Calculated properties

1. LiAs (P4/mmm): r²SCAN bulk modulus K 57 GPa
2. alpha-nickel monosulfide, (0001) biaxial strain, ε = +1%: LDA (remark: doubtful) mean in-plane stress (negative in compression) 2.809 GPa
3. Mg3ZnO4 (P-43m): HSE06@PBE theoretical band-gap energy 4.3 eV
4. CrPtAs (P-62m), on the lattice of CrNiAs: AM05 magnetic moment per atom 0.9 Bohr magnetons per atom
5. VNb4RuN6 (P3m1): PBEsol a-axis length 3.101 Å, c-axis lattice parameter 14.46 Å, volumetric mass density 8.377 g/cc, average nearest-neighbour interatomic distance 2.129 Å
6. Sn9Si7 (Cm): LAK theoretical band-gap energy 0.5 eV
7. TaNbN2 (P-6m2), +2% biaxial strain in the (0001) plane, other dimensions held: LAK density of states within about 0.2 eV of the Fermi energy 0.173 states/eV per atom, avg. Fermi velocity v_F 4.260 10⁵ m/s
8. barium iron tantalate (Fm-3m): optB88-vdW theoretical band-gap energy 0.2 eV
9. Al3Cu3Ag2 (C2/m), at a pressure of 6 GPa: r²SCAN a-axis length 9.243 Å, unit cell dimension b 4.433 Å, c-axis lattice parameter 5.620 Å, volumetric mass density 7.423 g/cc, average nearest-neighbour interatomic distance 2.515 Å, shortest Cu nearest-neighbour distance 2.471 Å
10. BST50 (P4mm), (001) biaxial strain, ε = -0.8%: rigid-ion Morse (force field) (remark: doubtful) average volume per atom 12 Å³/atom
11. cubic Li3Bi (Fm-3m): r2SCANh theoretical smallest direct gap 1.988 eV
12. Al8MoTi3 (Imm2), (001) biaxial strain, ε = -3%: PBEsol a-axis length 3.784 Å, unit cell dimension b 3.806 Å, c-axis lattice parameter 24.62 Å, volumetric mass density 4.266 g/cc, average nearest-neighbour interatomic distance 2.662 Å, shortest Ti nearest-neighbour distance 2.666 Å
13. TiSn3Se8 (C2/m): PBE+D3(BJ) (remark: doubtful) density of states within about 0.4 eV of the Fermi energy 0.272 states/eV per atom
14. Al2Ga5InSe8 (P3m1): SevenNet-l3i5+D3(BJ) (machine-learned potential) average volume per atom 25 Å³/atom
15. L1₁-ordered CuPt, (0001) biaxial strain, ε = -1%: LDA avg. Fermi velocity v_F 7.997 10⁵ m/s, E(ε) − E(0) 4.258 meV atom⁻¹, mean in-plane stress (negative in compression) -4.841 GPa
16. La2I3Br3 (P-6), (11-20)-plane biaxial strain: -3%, cell clamped out of plane: PBEsol theoretical band-gap energy 2.4 eV
17. La3Mg (Pm-3m): PBEsol average volume per atom 32 Å³/atom
18. AlInSb2 (R3m), (0001) biaxial strain, ε = -0.75%: PBEsol strain perpendicular to the (0001) plane 0.450 %
19. Ti3HfO8 (Immm), (001) biaxial strain, ε = +0.75%: AM05 average volume per atom 11 Å³/atom
20. TiHfPb2O6 (P4/mmm): SevenNet-0 (machine-learned potential) min. optical phonon freq. at Γ (imag. as negative) -213.8 1/cm
21. Rb3Cl2I (P-6m2): LDA bulk modulus K 19 GPa
22. GaIn3P4 (Cm), (100)-plane biaxial strain: +1%, cell clamped out of plane: PBE theoretical band-gap energy 0.4 eV [measured: In0.75Ga0.25P (P63mc): band gap = 1.6 eV (nanostructure, 10 K, photoluminescence assigned to band-to-band emission)]
23. HfPbSr2O6 (P4/mmm): r²SCAN average volume per atom 15 Å³/atom
24. V2ZrN3 (Immm), at the lattice parameters of ZrTi2N3: PBEsol density of states within about 0.2 eV of the Fermi energy 0.715 states/eV per atom